According to DFT-LDA, SnSb₂S₂Te₂ [R3m] (+2.4% uniaxial strain parallel to [11̄00]) has an energy relative to the unstrained cell of 2.827 meV/atom and a uniaxial stress, positive in tension of 1.440 GPa.
According to MACE-MPA-0 (machine-learned potential), LuScCu₄O₈ [I4̄] has a bulk modulus of 169 GPa.
According to r²SCAN, Co2Pt8ZnCd [I4/mmm] (at 15 GPa) has a change in volume of -5.630 %.
According to GFN1-xTB (tight binding), NbS₂ [R3̄m] (at p = 1 GPa) has a volume of 15.7 Å³ per atom.
Experiment gives As2Te3 (C2/m) a volume of 28.25 Å³/atom (diffraction). At the r²SCAN+D3(BJ) level, α-As₂Te₃ shows a volume of 29.1 Å³ per atom.
According to GGA-PBEsol, NbCu₂Ag [P4/mmm] has an elastic constant C13 of 130.2 GPa, an elastic constant C33 of 197.5 GPa, an elastic constant C44 of 81.72 GPa, a Drude plasma energy (mean over directions) of 5.956 eV, a Drude plasma energy (in the basal plane) of 6.613 eV and a Drude plasma energy (along c) of 4.354 eV.
According to GGA-PBEsol, YAlN2 [P3m1] (-3% uniaxial strain along [1-100]) has a volume of 13.9 Å³ per atom.
According to Stillinger-Weber (force field), HgZn₃SeTe₃ [R3m] has an elastic constant C44 of 20.50 GPa, a Poisson's ratio (Hill average) of 0.335, a longitudinal speed of sound in a polycrystal of 3.574 km/s, a transverse speed of sound in a polycrystal of 1.782 km/s and an elastic Debye temperature of 195.9 K.
In experiments on unstrained SiC (R3m), the volume is 10.35 Å³/atom (diffraction). At the OFR2 level, 4H-SiC [P6₃mc] ((101̄0) biaxial strain, ε = -1.5%) shows a volume of 10.2 Å³ per atom.
According to PET-MAD-S 1.6 (machine-learned potential), Au₂LiZn₄ [R3̄m] has a shear modulus (Hill average) of 11.89 GPa, a Young's modulus (Hill average) of 33.60 GPa, an elastic constant C11 of 136.9 GPa, an elastic constant C12 of 88.46 GPa, an elastic constant C13 of 40.69 GPa and an elastic constant C33 of 56.34 GPa.
According to DFT-LDA, GaB2P3 [Imm2] has a hole mass (harmonic mean over directions) of 0.281 m_e.
As measured, KLiSO4 (hexagonal, P63) has a refractive index of 1.4723 (at 589 nm, in the basal plane). At the HSE06+BSE level, KLiSO₄ [F4̄3m] shows a binding energy of the lowest direct exciton of 1.487 eV and a refractive index at 589 nm with excitons of 1.529.
Experimentally, V3Si (Pm-3n) has a formation enthalpy of -163 kJ/mol (give or take 0.018, at 298.15 K, by fluorine combustion calorimetry). According to rSCAN, V₃Si [Pm3̄m] (remark: doubtful: it includes the strain energy of another functional's geometry) has a formation energy of -0.36 eV per atom.
At the PET-OMAD-S+D3(BJ) (machine-learned potential) level, half-Heusler TiIrSb [F4̄3m] shows a volume of 18.4 Å³ per atom.
According to r²SCAN, cubic antiperovskite K₃OI has a formation energy of -1.46 eV per atom.
According to r²SCAN0, CsZnAs [C2/m] (at p = 2 GPa) has a calculated smallest direct gap of 2.742 eV.